Calculated properties

formula  symmetry  system  experiment  theory  remark  result
rhombohedral ordered GaP0.4As0.6  R3m  -  GaP0.4As0.6 (alloy, F-43m): band gap 1.91 eV (300 K)  r²SCAN+rVV10  -  calculated bandgap energy 1.4 eV
tetragonal Co3NiTe4O4  I4mm  -  -  DFT (PBEsol)  -  total magnetic moment per atom 0.1 μB/atom
hexagonal ScAuO2  P6_3/mmc  -  -  RPA@r²SCAN  -  heat of formation -2.4 eV atom⁻¹
hexagonal LiICl2  P6_3/mmc  -  -  PBEsol+D4  -  calculated bandgap energy 0.6 eV
orthorhombic V5Ni  Cmmm  at 6 GPa  -  MEAM (force field)  -  frequency of the lowest Γ-point optical mode (negative values denote imaginary frequencies) 124.2 cm-1
tetragonal ZrRh2Li  P4/mmm  +3.6% shear strain between [110] and [001]  -  r2SCAN meta-GGA  -  calculated bandgap energy 0.0 eV
tetragonal MgGa2SiSb4  I-42m  -  -  r2SCAN meta-GGA  without LO-TO splitting  top zone-centre optical mode 332 cm-1
ZnIn2S2Se2  P1  at 2 GPa  -  r²SCAN+SOC  -  volume 25 Å³/atom
monoclinic ordered Ba0.375Sr0.625Pb2  Pm  -  -  vdW-DF-C09  -  calculated bandgap energy 0.0 eV
trigonal ZrSn3S7Se  P3m1  +2.25% shear strain between [11-20] and [1-100]  -  PET-MAD-S 1.6+D3(BJ) (machine-learned potential)  -  E(ε) − E(0) 1.676 meV per atom; shearing stress 1.020 GPa
hexagonal ordered Zn0.75Mg0.25  P6_3/mmc  -  -  r2SCAN meta-GGA  -  volume 16 Å³/atom
trigonal HfRuI6  P-31m  +0.75% biaxial strain in the (0001) plane  -  r²SCAN+D3(BJ)  without LO-TO splitting  top zone-centre optical mode 198 cm-1
hexagonal LuCuSi  P6_3mc  +3% biaxial strain in the (0001) plane, other dimensions held  -  DFT-LDA  -  DOS within ~0.2 eV of E_F 0.165 states/eV per atom; E(ε) − E(0) 26.11 meV per atom; avg. in-plane stress (+ = tension) 8.380 GPa
AlFBrI  R3m  -  -  HSE06+D3  -  volume 22 Å³/atom
monoclinic RbHS (rubidium bisulfide)  P2_1/m  -  -  r²SCAN+D4  without LO-TO splitting  top zone-centre optical mode 2658 cm-1
tetragonal Ga4AlN4As  I-4m2  -  -  SevenNet-0 (machine-learned potential)  doubtful: it relaxed to a cell whose proportions differ from the given one's by over 8%  frequency of the lowest Γ-point optical mode (negative values denote imaginary frequencies) 62.11 cm-1
orthorhombic Li2H4O2BrI  Pmm2  -0.5% uniaxial strain along [001]  -  DFT-LDA  -  E(ε) − E(0) 0.041 meV per atom; uniaxial stress (+ tensile, − compressive) -0.204 GPa
LuCo2Ge2  I4/mmm  +3% uniaxial strain along [001]  -  r2SCAN meta-GGA  doubtful  frequency of the lowest Γ-point optical mode (negative values denote imaginary frequencies) 98.84 cm-1
rhombohedral Pb4SnTe5  R-3m  -2% biaxial strain in the (0001) plane  -  r2SCAN meta-GGA  -  E(ε) − E(0) 5.664 meV per atom; avg. in-plane stress (+ = tension) -1.344 GPa
monoclinic ScBrI2  Cm  -  -  DD-r²SCANH  -  calculated bandgap energy 4.6 eV
tetragonal MgZnCuInS4  I-4  +4.5% shear strain between [001] and [110]  -  HSE06 hybrid DFT  -  calculated minimum direct band gap 2.176 eV
InSnBi  F-43m  -  -  r²SCAN+rVV10+SOC  -  calculated bandgap energy 0.0 eV
hexagonal PbAt2  P6_3mc  +1.2% uniaxial strain along [11-20]  -  rVV10  without LO-TO splitting  top zone-centre optical mode 105 cm-1
monoclinic Ba2Au2Ag2SnGe3  C2  -  -  DFT (PBEsol)  -  volume 23 Å³/atom